Simulation summary

Q: What does r2SCAN meta-GGA give for the AlFe2Pt3(20-1) surface (P21/m)?
A: The E_surf is 1.75 J/m^2.

Task: estimate the r2SCAN meta-GGA result for GdS3Sc (Pnma).
Answer: volume per atom 20.8 A^3/atom
In the lab, it shows a volume of 21.24 Å³/atom (diffraction).

Q: What does band alignment (HSE06, as a correction to r2SCAN+rVV10) give for the NaCl-type MnTe(100) surface (remark: about 0.5 eV more on a face of like energy; a learned potential puts a cut that couldn't be used 0.05 J/m² lower)?
A: The HSE06 carrier barrier min(ΔEc, ΔEv) from Si is -0.92 eV and the energy barrier for hole transfer from silicon at the most stable face with the HSE06 hybrid functional is -0.92 eV.

Task: estimate the r2SCAN meta-GGA result for HgO6Sr2Te (P21/c) (elements: metals).
Answer: lowest formation energy of an AB + BA antisite defect pair 0.63 eV

Task: estimate the HSE06 hybrid DFT result for N11O7ScTi4Zn12Zr (Pc).
Answer: ΔHf -1.24 eV per atom

Task: estimate the r2SCAN meta-GGA result for the (111) surface of CsCl-type MgPd (Pm-3m).
Answer: E_vac − EF 4.02 eV

Q: What does r2SCAN+rVV10 give for Se8Sn5 (R-3m)?
A: The volume per atom is 27.2 A^3/atom.

Q: What does r2SCAN meta-GGA give for As4BeSi2Zn (Pc)?
A: The ΔHf is -0.27 eV per atom.

Q: What does r2SCAN+rVV10 give for the CdFHO(0001) surface (P-3m1)?
A: The depth of the valence band maximum below the vacuum level in semilocal DFT is 8.30 eV and the semilocal electron affinity χ = E_vac − EC is 5.57 eV.

Q: What does r2SCAN meta-GGA give for Ga7O28RuSi8 (P1)?
A: The highest magnetic moment on any atom is 2.93 μB and the magnetic polarization J is 0.12 T.

Task: estimate the r2SCAN meta-GGA result for the (100) surface of Sr3Sn2O7 (Cmcm).
Answer: E_surf 0.83 J/m^2

Q: What does r2SCAN meta-GGA give for Ba23Bi15NO64Ra (R3m)?
A: The volume per atom is 18.3 A^3/atom.

Task: estimate the HSE06 hybrid DFT result for Pb7Hf3O20 (P2/c).
Answer: calculated min. direct gap 1.71 eV and calculated band-gap energy (incl. SOC) 1.72 eV

Q: What does an optimally tuned hybrid (PBE-based, with a spin-orbit correction) give for Ba3F2O5Sc2 (I4/mmm)?
A: The calculated energy difference ΔEg between the smallest direct and fundamental band gaps using the optimally tuned (OT) hybrid is 0.20 eV.

Q: What does r2SCAN+rVV10 give for Nd3AsSe3 (R3c)?
A: The volume per atom is 25.2 A^3/atom.

Q: What does r2SCAN meta-GGA give for a helium interstitial defect in GdO6RuSr2 (P21/c)?
A: The change in the cell's net magnetic moment due to a single helium interstitial is 0.00 μB.

Q: What does r2SCAN+rVV10 give for Ga3InS5 (C2)?
A: The volume per atom is 22.8 A^3/atom.

Task: estimate the r2SCAN meta-GGA result for Se2TeZn3 (P3m1).
Answer: volume per atom 24.6 A^3/atom

Task: estimate the r2SCAN meta-GGA result for the Ca3Ge13Ir4(100) surface (Pm-3n) (alternative slab cut).
Answer: E_surf 0.99 J/m^2

Task: estimate the r2SCAN+rVV10 result for the rock-salt LaS(100) surface (Fm-3m).
Answer: E_surf 0.80 J/m^2

Q: What does RPBE give for the (100) surface of RuPdSi2 (P21)?
A: The E_ads(H) from RPBE is 0.17 eV, the RPBE adsorption energy of CO is -0.78 eV and the RPBE adsorption energy of H relative to that of CO is 0.95 eV.

Q: What does BEEF-vdW give for SrSmTl2 (P4/mmm) (remark: 4f moments left out)?
A: The net magnetic moment μ is 0.00 μ_B/atom.

Q: What does r2SCAN meta-GGA give for Li2Pr2Ge3 (Cmcm)?
A: The volume per atom is 21.0 A^3/atom.
In experiments on it, the volume is 20.53 Å³/atom (200 K, diffraction).

Q: What does r2SCAN meta-GGA give for Ga2Si4Ta3 (Fddd)?
A: The net magnetic moment μ is 0.00 μ_B/atom.

Q: What does r2SCAN meta-GGA give for HfSi (I41/amd)?
A: The net magnetic moment μ is 0.00 μ_B/atom.

Task: estimate the r2SCAN meta-GGA result for GeSe4TeW2 (P3).
Answer: net magnetic moment μ 0.00 μ_B/atom

Task: estimate the r2SCAN meta-GGA result for Ag2Li3Mg3Na4Te8 (P1).
Answer: rigidity modulus 10 GPa and elastic modulus (E) 28 GPa

Q: What does r2SCAN+rVV10 give for AuMg2RhSb2 (I-42d)?
A: The net magnetic moment μ is 0.00 μ_B/atom.

Task: estimate the HSE06 hybrid DFT result for a neutral O vacancy in Na6BiTaO8 (P2) (O-rich).
Answer: defect formation energy 1.95 eV

Task: estimate the r2SCAN+rVV10 result for F4MoO2Zn (Pmn21).
Answer: density ρ 4.19 g/cc, decomposition energy ΔEd (compound minus competing phases) 128 meV/atom and atomization energy per atom 4.50 eV per atom

Task: estimate the r2SCAN meta-GGA result for alpha-NaFeO2-type BiKSe2.
Answer: bulk modulus K 36 GPa

Task: estimate the HSEsol result for CdF5Ga (C2/c).
Answer: calculated bandgap 6.23 eV